First-principles data

| crystal | space group | lab value | functional | remark | cell volume per atom [Å3/atom] |
|---|---|---|---|---|---|
| CdI2-type magnesium diiodide | P-3m1 | volume 34.18 Å³/atom (150 K, diffraction) | r²SCAN+D3(BJ) | - | 34.4 |
| NbW<sub>4</sub> | R-3m | - | DFT-PBE | - | 16.5 |
| AgInW2O8 | P2/c | volume 12.95 Å³/atom (diffraction) | DFT-PBEsol | - | 12.5 |
| Li<sub>3</sub>Au | Fm-3m | volume 15.64 Å³/atom (diffraction) | DFT-PBEsol | - | 15.3 |
| Mo2S3Se | Pmn21 | - | PBE+D3(BJ) | - | 17.9 |
| ZrTiSe<sub>3</sub>S | Amm2 | - | GFN1-xTB (tight binding) | doubtful: it relaxed to a cell whose proportions differ from the given one's by over 8% | 22.5 |
| LaScNb<sub>2</sub>O<sub>8</sub> | I-4 | - | DFT-PBE | - | 12.9 |
| Sb<sub>4</sub>AsPS<sub>4</sub> | Cm | - | PET-MAD-S 1.6 (machine-learned potential) | - | 24.9 |
| L12 TiNi<sub>3</sub> | Pm-3m | TiNi3 (P63/mmc): volume 11.67 Å³/atom (diffraction) | PET-OMat-S (machine-learned potential) | - | 11.7 |
| indium metal (In) | P6<sub>3</sub>/mmc | In (I4/mmm): volume 26.14 Å³/atom (diffraction) | DFT-PBEsol | - | 25.3 |
| Zn<sub>3</sub>HgS<sub>4</sub> | P-43m | - | MACE-MPA-0 (machine-learned potential) | - | 21.8 |
| BiTiO<sub>3</sub> | P4mm | - | DFT-PBEsol | - | 12.5 |
| zinc-blende cadmium monosulfide | - | volume 24.81 Å³/atom (diffraction) | DFT (LDA) | - | 24.0 |
| α-quartz GeO2 | P3121 | volume 13.53 Å³/atom (diffraction) | rigid-ion Morse (force field) | - | 16.6 |
| vacancy-ordered double perovskite cesium hexaiodoplatinate(IV) | - | volume 38.59 Å³/atom (diffraction) | DFT-PBEsol | - | 40.0 |
| Pd<sub>4</sub>TeS<sub>7</sub> | R3 | - | DFT-PBE | - | 18.7 |
| Nb6AlGa | Pm-3 | - | DFT (LDA) | - | 16.5 |
| NiCuAl<sub>2</sub> | P4/mmm | - | DFT (LDA) | - | 11.8 |
| Mg<sub>2</sub>PCl | P3m1 | - | SevenNet-l3i5 (machine-learned potential) | - | 21.5 |
| Zn<sub>8</sub>Se<sub>2</sub>Te<sub>3</sub>S<sub>3</sub> | Pm | - | PET-MAD-S 1.6 (machine-learned potential) | - | 23.6 |
| HfMg | P-6m2 | - | DFT-PBE | - | 21.9 |
| TaNbP<sub>2</sub> | Pc | - | DFT-PBEsol | - | 15.5 |
| In<sub>4</sub>Sb<sub>2</sub>AsP | P-42m | - | PET-OMat-S (machine-learned potential) | - | 32.1 |
| vanadium-gallium (V<sub>3</sub>Ga) | Cmmm | - | DFT-PBE | - | 13.9 |
| Rh<sub>2</sub>CoCu<sub>3</sub>Ni<sub>2</sub> | Fmm2 | - | PET-OMat-S (machine-learned potential) | - | 12.2 |
| Pt<sub>4</sub>Bi<sub>3</sub>Sb<sub>5</sub> | R3 | - | DFT (r2SCAN) | - | 24.0 |
| EuGe2-type calcium disilicide | - | volume 22.25 Å³/atom (diffraction) | DFT-PBEsol | - | 20.9 |
| Ca<sub>2</sub>HfSnO<sub>6</sub> | I4/m | - | DFT-PBEsol | - | 12.7 |
| gallium monoarsenide (GaAs) | - | volume 22.59 Å³/atom (diffraction) | MACE-MPA-0 (machine-learned potential) | - | 23.6 |
| MgCd<sub>3</sub>O<sub>4</sub> | Pm | - | SevenNet-l3i5+D3(BJ) (machine-learned potential) | - | 15.4 |
| Mn<sub>4</sub>Sb<sub>3</sub>As | P-6m2 | - | PET-OMat-S (machine-learned potential) | - | 19.1 |
| Ba<sub>2</sub>Pd<sub>4</sub>Bi<sub>3</sub>As | I4mm | - | SevenNet-0 (machine-learned potential) | doubtful: it relaxed to a cell whose proportions differ from the given one's by over 8% | 27.7 |